Crystal & Symmetry & Case & Theory & Remark & Result & observed \\
\hline
YGe$_2$TaO$_8$ & I-4m2 & - & DFT-PBE & - & directional harmonic mean hole mass ⟨1/m$_h$*⟩⁻¹ 2.671 m₀ & - \\
SrHfCd4Sb4 & P2/m & - & MACE-MPA-0 (machine-learned potential) & doubtful: it relaxed to a cell whose proportions differ from the given one's by over 8% & atomic volume 28.2 Å³ per atom & - \\
defect chalcopyrite cadmium selenogallate & I-4 & $\mathrm{Vac_{Cd}}^{×}$, calculated in a cell of 35 atoms & PBEsol+D3 & doubtful: the moment doesn't fit the electron count, so bands are partly filled on this k-mesh & total spin moment per cell 1.239 μB; maximum site-projected spin moment 0.227 μB & - \\
Al$_2$Mo$_3$Ta$_3$C$_4$ & P3m1 & $\mathrm{Nb_{Mo}}$ (site 3 of 3), dopant: Nb, 11.1% & DFT-PBEsol & - & unit-cell edge length a 3.055 Å; lattice parameter c 18.77 Å; ⟨d⟩ from the doped site to its 3 NNs 2.157 Å; ΔV$_{atom}$/V$_{atom}$ 0.417 % & - \\
Ge$_9$Si & R3m & - & DFT-PBEsol & - & calculated gap between the highest occupied and lowest unoccupied levels 0.138 eV & - \\
InGa3TeSe3 & P3m1 & under -2.4% of biaxial strain in the (0001) plane (on the ordered crystal's own axes) & HSE06@PBE & - & calculated max. energy gap near E$_F$ 1.448 eV; calculated gap between the highest occupied and lowest unoccupied levels 1.448 eV & - \\
Al$_4$Sr & I4/mmm & $\mathrm{Vac_{Al}}^{×}$ (4-fold site), supercell size: 25 atoms, chemical potential limit: Sr-rich & PET-OMat-S (machine-learned potential) & - & defect formation enthalpy ΔH$_f$ 0.71 eV & - \\
GaIn$_2$SbAs$_2$(11-20) slab & P3m1 & film thickness 4.4 Å & DFT-PBE & - & ionization potential 5.02 eV & - \\
B$_2$NP(11-20) slab & P3m1 & film thickness 4.3 Å & HSE06@PBE & - & calculated band gap 1.03 eV & - \\
MgGeP2 & I-42d & neutral Mg vacancy, 32-atom cell, from the pure elements & DFT-PBE & - & defect formation enthalpy ΔH$_f$ 3.72 eV & - \\
Ge$_3$Si & R3m & $\mathrm{In_{Ge}}$ (next to 4 Ge), 1 out of 21 & DFT-PBEsol & - & substitution energy E$_{sub}$ 0.80 eV & - \\
GaInSe$_2$ & R3m & two-dimensional (2D) nanosheet, 1-layer-thick film & PBE+D3(BJ) & - & formation energy per atom -0.44 eV per atom & - \\
MoTiLa$_2$N$_4$ & P-6m2 & $\mathrm{Ti_{Mo}}^{×}$, calculated in a cell of 32 atoms & LDA (VWN) & - & near-Fermi-level density of states (DOS, window half-width ≈ 0.4 eV) 0.237 states/eV per atom & - \\
VCsBr$_3$(11-20) slab & P6$_3$/mmc & film thickness 14.9 Å & DFT-PBE & not the ground state & ionization potential 2.92 eV & - \\
PbCl2 & Fm-3m & (110) surface, 7.3 Å film & DFT-PBEsol & - & ionization potential 6.44 eV & - \\
PdCoGe$_2$(100) slab & Pmn2$_1$ & film thickness 8.5 Å & DFT-PBEsol & - & ⟨d$_{NN}$⟩ 2.342 Å; distance between the top and bottom atomic planes of the slab 6.742 Å; shortest interatomic contact 2.260 Å & - \\
rhombohedral Bi2 S1 Se1 Te1 & R3m & - & DFT (LDA) & without LO-TO splitting & highest optical phonon frequency at Γ 205 1/cm & - \\
SnVSe$_4$ & C2/m & - & PBE+D3(BJ) & - & unit-cell edge length a 12.91 Å; lattice parameter b 3.562 Å; lattice parameter c 6.672 Å; calculated density 6.027 g/cm³; ⟨d$_{NN}$⟩ 2.541 Å; angle β between the conventional lattice vectors a and c 119.3 ° & - \\
CoCl2 & - & sheet & DFT-PBE & - & unit-cell edge length a 3.551 Å; thickness d from the bottommost to the topmost atom 2.649 Å & - \\
W4SSe7 & Cm & sheet, 2 layers & rev-vdW-DF2 & doubtful & ionization potential 5.08 eV & - \\
L10 NiFe & P4/mmm & (110) surface, 10.7 Å film & DFT-PBEsol & doubtful: the k-mesh, or the interpolation on it, may be too coarse & near-Fermi-level density of states (DOS, window half-width ≈ 0.2 eV) 0.969 states/eV per atom; spin polarization near the Fermi level -52.92 % & - \\
MoSSe & R3m & $\mathrm{Br_{S}}$, -3% biaxial strain in the (0001) plane (indexed on the ordered cell), 1 in 12 & r²SCAN+D3(BJ)-ATM & - & substitution energy E$_{sub}$ 1.58 eV & - \\
Ga2InP2As & Imm2 & (010) surface, 6.0 Å film & DFT-PBE & doubtful: it includes the strain energy of another functional's geometry & γ$_{surf}$ 0.72 J m⁻² & - \\
NaMnAs & P4/nmm & - & DFT-PBE & - & unit-cell edge length a 4.109 Å; lattice parameter c 7.101 Å & a = 4.199 Å (powder, 14 K, neutron diffraction) \\
Cr$_3$MoO$_8$ & Pm & $\mathrm{N_{O}}$ (site 1 of 8), dopant: N, 12.5% & optB88-vdW & - & near-Fermi-level density of states (DOS, window half-width ≈ 0.4 eV) 0.337 states/eV per atom; spin polarization near the Fermi level 57.65 %; total spin moment per cell 6.631 μB; maximum site-projected spin moment 2.396 μB & - \\
AlGa$_3$N$_3$P(010) slab & Cm & film thickness 6.7 Å & DFT (LDA) & - & ionization potential 5.58 eV & - \\
InAlO$_3$ & R3c & - & DFT (LDA) & - & direction-averaged optical dielectric constant 4.132; polarization-averaged long-wavelength refractive index 2.033; birefringence n$_∥$ − n$_⊥$ relative to the optic axis -0.064 & - \\
GaAl3O6 & R3 & neutral Ga-on-Al antisite (site 2 of 3), 40-atom cell, from the pure elements & PBE+D4 & doubtful: it includes the strain energy of another functional's geometry & defect formation enthalpy ΔH$_f$ 3.00 eV & - \\
FeMnV$_2$(110) slab & P4/mmm & film thickness 8.0 Å & DFT-PBE & doubtful & near-Fermi-level density of states (DOS, window half-width ≈ 0.2 eV) 0.855 states/eV per atom & - \\
TiZrSe$_2$Te$_2$ & - & $\mathrm{Vac_{Te}}^{×}$ (next to 2 Ti and 1 Zr) in a sheet, calculated in a cell of 36 atoms & DFT-PBE & doubtful & work function φ 4.94 eV & - \\
zinc tin antimonide & - & slab cut parallel to the (110) plane, ~9 Å thick, outermost Sb replaced by P & PBE+D3 & - & calculated band gap 0.33 eV & - \\
Ge$_7$Si & R3m & $\mathrm{Vac_{Ge}}^{×}$ (site 4 of 7), calculated in a cell of 32 atoms & DFT-r2SCAN & - & mean outward displacement of first-shell atoms from the defect site -0.167 Å; max. displacement of host atoms 0.364 Å & - \\